Computed values

Cu2NI (I-4m2), at p = 8 GPa by DFT (LDA) → V/N 17.4 Å^3/atom
diamond-cubic Ge by DFT (r2SCAN) → V/N 22.8 Å^3/atom [observed: volume 22.64 Å³/atom (298 K, diffraction)]
Cd2Zn4S3Te3 (Cm), (001)-plane biaxial strain: +2% by Stillinger-Weber (force field) → V/N 26.0 Å^3/atom
WMoS6 (Cmmm) by DFT-PBE → V/N 28.1 Å^3/atom
SiGe (P3m1), -2% strain applied along the [0001] axis by DFT (r2SCAN) → V/N 21.2 Å^3/atom
TiZr2Al (Fm-3m) by PET-OMat-S (machine-learned potential) (remark: not the ground state) → V/N 19.9 Å^3/atom
AuBr (P42/ncm), -1.6% biaxial strain in the (001) plane by rev-vdW-DF2 → V/N 27.4 Å^3/atom [observed: unstrained AuBr (P42/ncm): volume 28.02 Å³/atom (diffraction)]
Ca2BiTaO6 (I4/m) by optB88-vdW → V/N 14.3 Å^3/atom
tetragonal zircon BiVO4 (I41/amd), +1.2% biaxial strain in the (001) plane by DFT-PBE → V/N 15.0 Å^3/atom [observed: unstrained BiVO4 (I41/amd): volume 14.63 Å³/atom (diffraction)]
perovskite Ti3AlC by DFT (LDA) → V/N 13.8 Å^3/atom
ZrNbCN (R3m) by DFT-PBEsol → V/N 11.5 Å^3/atom
Sn2GeS3 (P-3m1) by DFT-PBE → V/N 23.3 Å^3/atom
Fe7IrMnNi5 (P4mm) by DFT-PBEsol (remark: doubtful) → V/N 11.0 Å^3/atom
B1 AgCl, -0.75% strain applied along the [110] axis by DFT-PBEsol → V/N 20.2 Å^3/atom [observed: unstrained AgCl (Fm-3m): volume 21.33 Å³/atom (diffraction)]
Ag5CuSn6 (P-3m1), (0001)-plane biaxial strain: -1% by DFT (LDA) → V/N 20.7 Å^3/atom
NiSi3P4 (I-42m), at p = 6 GPa by DFT-PBE → V/N 16.8 Å^3/atom [observed: NiSi3P4 (I-42m) at ambient pressure: volume 17.22 Å³/atom (diffraction)]